r2SCAN0 run on AlPO4 (space group No. 4) finished: computed smallest direct gap = 8.57 eV, density ρ = 2.19 g/cm^3, decomposition energy (negative if stable) = 7 meV atom⁻¹ [measured: AlPO4 (phase not stated): density = 2.56 g/cm³ (296 K)]
HSE06 run on GaAlO3 (space group No. 33) finished: computed smallest direct gap = 5.45 eV [measured: GaAlO3 (alloy, R-3c): band gap = 6.45 eV (film, XPS energy-loss onset)]
r2SCAN+rVV10 run on Ti2WO7 (space group No. 2), spin-restricted finished: computed smallest direct gap = 2.65 eV
r2SCAN+rVV10 run on Y2ZrN2S2 (space group No. 62) finished: computed smallest direct gap = 2.39 eV
HSE06 run on fluorite CdF2 (space group Fm-3m) finished: computed smallest direct gap = 5.80 eV [measured: smallest direct gap = 8.4 eV]
HSE06 run on SrZrO3 (space group No. 148) finished: computed smallest direct gap = 6.39 eV
r2SCANh run on Cs5AuSn4 (space group R-3) finished: computed smallest direct gap = 1.34 eV, computed Eg (with SOC) = 1.24 eV, density ρ = 4.24 g/cm^3, decomposition energy (negative if stable) = 79 meV atom⁻¹
r²SCAN run on Cu3ZrO5 (space group P2/c) finished: computed smallest direct gap = 1.02 eV
HSE06 run on Li2Hf2RhPtAlSn (space group R3m) finished: computed smallest direct gap = 1.82 eV, computed Eg (with SOC) = 1.70 eV
HSE06 run on BaMnO3 (space group No. 187) finished: computed smallest direct gap = 3.53 eV
HSE06 run on K3SrV3O3H9F23 (space group P3) finished: computed smallest direct gap = 5.31 eV, density ρ = 2.21 g/cm^3, decomposition energy (negative if stable) = 26 meV atom⁻¹
r2SCAN+U run on CaCuO2 (space group C2) finished: computed smallest direct gap = 1.12 eV